Simulation summary

Stillinger-Weber (force field) run on Cd6Se2STe3 [#157] finished: bulk modulus B = 48 GPa
SevenNet-0 (machine-learned potential) run on WHfC [#156] finished: bulk modulus B = 249 GPa
GGA-PBEsol run on Ga2InAlSb4 [#111] finished: bulk modulus B = 49 GPa
PET-OMat-S (machine-learned potential) run on cadmium tin phosphide [#156] finished: bulk modulus B = 51 GPa
LDA run on ScSbSe2Te [#160] finished: bulk modulus B = 44 GPa
SevenNet-0 (machine-learned potential) run on Co6IrPd3 [#6] finished: bulk modulus B = 170 GPa
Stillinger-Weber (force field) run on Cd7ZnS4Se3Te [#6] finished: bulk modulus B = 58 GPa
EAM (force field) run on Co10Ag3Pd [Pm] finished: bulk modulus B = 161 GPa
GGA-PBE run on SnSi5C6 [#156] finished: bulk modulus B = 192 GPa
PET-MAD-S 1.6 (machine-learned potential) run on Zn2Mg3Cd3S5Se3 [#8] finished: bulk modulus B = 57 GPa
LDA run on ordered CsI0.5Br0.5 [#123] finished: bulk modulus B = 15 GPa
PET-OMat-S (machine-learned potential) run on Sn3TiS4Te2Se2 [#8] finished: bulk modulus B = 28 GPa
PET-OMat-S (machine-learned potential) run on Cu3Ni2 [#12] finished: bulk modulus B = 170 GPa
GGA-PBEsol run on MgSr3Se4 [#221] finished: bulk modulus B = 48 GPa
PET-OMat-S (machine-learned potential) run on In5GaAsSb5 [Cm] finished: bulk modulus B = 39 GPa
MACE-MPA-0 (machine-learned potential) run on Ag2CuSn [Pmn21] finished: bulk modulus B = 74 GPa
PET-OMAD-S (machine-learned potential) run on WTiSi2 [P-6m2] finished: bulk modulus B = 175 GPa
PET-OMAD-S (machine-learned potential) run on ordered Ba0.5Sr0.5Cd [#225] finished: bulk modulus B = 26 GPa
GGA-PBE run on villiaumite (sodium fluoride) finished: bulk modulus B = 46 GPa [lab value: bulk modulus = 49 GPa (cubic, polycrystal, 293 K)]
EAM (force field) run on Au5W3 [#229] (remark: doubtful: the cell is unstable against strain in DFT) finished: bulk modulus B = 249 GPa
GGA-PBE run on Ge7Si5 [Cm] finished: bulk modulus B = 72 GPa
GFN1-xTB (tight binding) run on zincblende silicon carbide finished: bulk modulus B = 205 GPa [lab value: bulk modulus = 224 GPa (β (cubic))]
PET-OMat-S+D3(BJ) (machine-learned potential) run on ordered InSe0.5S0.5 [#186] finished: bulk modulus B = 32 GPa
SevenNet-0 (machine-learned potential) run on chalcopyrite cadmium germanium arsenide [#122] finished: bulk modulus B = 49 GPa [lab value: bulk modulus = 69.9 GPa (from the measured elastic constants of Hailing et al. 1982)]